formula & symmetry & case & theory & remark & result & experiment \\
\hline
Ge1 Ni1 & I4/mmm & - & MACE-MPA-0 (machine-learned potential) & - & E$_{f}$ -0.18 eV atom⁻¹ & - \\
Hf3MnPd12 & P4/mmm & - & LDA & - & N(E) within ~0.4 eV of E$_{F}$ 0.341 states/eV per atom; DOS spin polarization near E$_{F}$ 14.26 %; maximum local spin moment 3.914 μ_B & - \\
Hf3SnO2 & C2/m & - & r2SCAN & - & E$_{f}$ -1.61 eV atom⁻¹ & - \\
Ga1 In5 Sb6 & C222 & - & PET-MAD-S 1.6 (machine-learned potential) & - & bulk elastic modulus 44 GPa & - \\
C2 N4 O4 Se3 & C2/c & - & rVV10 & - & volume per atom 15.9 Å³ per atom & - \\
Cl5 Nb1 & P6$_{3}$/mmc & - & LDA & - & hole effective mass m$_{h}$* harmonically averaged over directions 0.986 m0 & - \\
Al1 As1 Ga1 P1 & Pmm2 & at 1.5 GPa & GFN1-xTB (tight binding) & - & volume per atom 21.7 Å³ per atom & - \\
Na3AuTe2 & I4132 & +2.4% uniaxial strain along [111] & HSE06 & - & a 11.45 Å; mass per unit volume 4.614 g/cm3; average nearest-neighbor distance 2.893 Å; minimum first-shell distance around Na 3.182 Å; longest Na bond length in the first coordination shell 3.613 Å; average lateral strain -0.658 % & - \\
Bi1 Cu1 Sb1 & I4mm & in the unit cell of CuInSb & HSE06+D3(BJ) & - & calculated electronic band gap 0.00 eV & - \\
Ba2 Ir1 O6 Zn1 & Fm-3m & - & MACE-MPA-0 (machine-learned potential) & - & Hill shear modulus 42.84 GPa; isotropic Young's modulus in the Voigt–Reuss–Hill (VRH) scheme 114.2 GPa; elastic modulus C$_{11}$ 145.8 GPa; elastic modulus C$_{12}$ 98.30 GPa; elastic modulus C$_{44}$ 63.53 GPa; polycrystalline Poisson's ratio ν (Hill average) 0.333 & - \\
Al2 Lu4 Pd1 Pt1 & Pmm2 & - & r2SCAN & - & volume per atom 21.9 Å³ per atom & - \\
Ag1 Cu5 Ni1 & R3m & biaxial ε$_{∥}$ = +1%, (0001) plane & HSE06 & - & calculated electronic band gap 0.00 eV & - \\
Al4 Ni2 Rh1 & R-3m & - & HSE06 & - & calculated electronic band gap 0.00 eV & - \\
O8 V1 W3 & Immm & -2.4% [001] uniaxial strain & PBEsol & - & net magnetization 0.06 μB/atom & - \\
Al4 Cu2 Ir1 & Cmmm & at 6 GPa & r²SCAN+SOC & - & N(E) within ~0.2 eV of E$_{F}$ 0.221 states/eV per atom & - \\
Pb5 Sr1 Te6 & C2/m & - & HSE06 & - & calculated electronic band gap 1.55 eV & - \\
Cd1 Cr1 O10 Si4 & P4/ncc & - & HISS & - & Hill shear modulus 39.78 GPa; isotropic Young's modulus in the Voigt–Reuss–Hill (VRH) scheme 107.4 GPa; elastic modulus C$_{11}$ 231.7 GPa; elastic modulus C$_{12}$ 106.3 GPa; elastic modulus C$_{13}$ 74.06 GPa; elastic modulus C$_{33}$ 145.7 GPa & - \\
AlB2-type CrB$_{2}$ & P6/mmm & - & PBEsol & - & maximum local spin moment 0.648 μ_B & ordered moment = 0.5 μB (hexagonal C32 (AlB2-type), single crystal, for Cr, neutron scattering) \\
rock-salt VN & Fm-3m & at 12 GPa & HSE06 & - & calculated electronic band gap 0.00 eV & VN (NaCl type, Fm-3m) at ambient pressure: band gap = 0 eV (a metal, no gap) \\
Rh1 Sn2 & Pnma & - & MACE-MPA-0 (machine-learned potential) & - & volume per atom 20.5 Å³ per atom & Rh1 Sn2 (I4/mcm): volume = 19.37 Å³/atom (diffraction) \\
La1 Mg5 & F-43m & - & r²SCAN+SOC & - & N(E) within ~0.2 eV of E$_{F}$ 0.517 states/eV per atom & - \\
Fe2 Ni7 & P-62m & - & PET-OMat-S (machine-learned potential) & - & volume per atom 11.1 Å³ per atom & - \\
Au1 In2 Mg3 & P4/mmm & - & PBEsol & - & E$_{f}$ -0.29 eV atom⁻¹ & - \\
S6 Sn2 Zr1 & P-31m & P-31m configuration, 67% heteroatomic pairs & HSE06+D3 & - & volume per atom 23.7 Å³ per atom & - \\
Ba1 O3 Zr1 & I4/mcm & +2.25% shear, axes [110] and [001] & rigid-ion Morse (force field) & doubtful & strain energy E$_{s}$ 1.935 meV atom⁻¹; tangential stress 1.865 GPa & - \\
C12H20CoN2O12 & C2/m & at 1.5 GPa & HLE16 & - & maximum local spin moment 2.690 μ_B & - \\
Ge6 H22 N2 O6 P2 & P2$_{1}$/c & - & r²SCAN+D3(BJ) & - & conduction-band effective mass 0.97 m0 & - \\
Nb1 Si4 Ti2 Zr1 & Pmmm & - & r2SCAN & - & mass per unit volume 5.176 g/cm3; average nearest-neighbor distance 2.625 Å; a 3.679 Å; lattice constant b 4.512 Å; c-axis length 7.580 Å; Nb-site bond length averaged over the 12 nearest neighbours 2.812 Å & - \\
Si13C & Imm2 & - & MEAM (force field) & without LO-TO splitting & highest optical phonon frequency at Γ 762 cm⁻¹ & - \\
Al1 Hf2 O5 & Cmcm & - & r2SCAN & - & N(E) within ~0.4 eV of E$_{F}$ 0.177 states/eV per atom & - \\
Li2Ga2SiS6 & Cc & - & r²SCAN+D3(BJ)-ATM & - & volume per atom 20.3 Å³ per atom & - \\
Al3 Pt1 & P6$_{3}$/mmc & - & SevenNet-l3i5 (machine-learned potential) & doubtful: the cell is unstable against strain in DFT & elastic modulus C$_{11}$ 126.8 GPa; elastic modulus C$_{12}$ 196.7 GPa; elastic modulus C$_{13}$ 82.01 GPa; elastic modulus C$_{33}$ 195.5 GPa; elastic modulus C$_{44}$ 4.75 GPa & - \\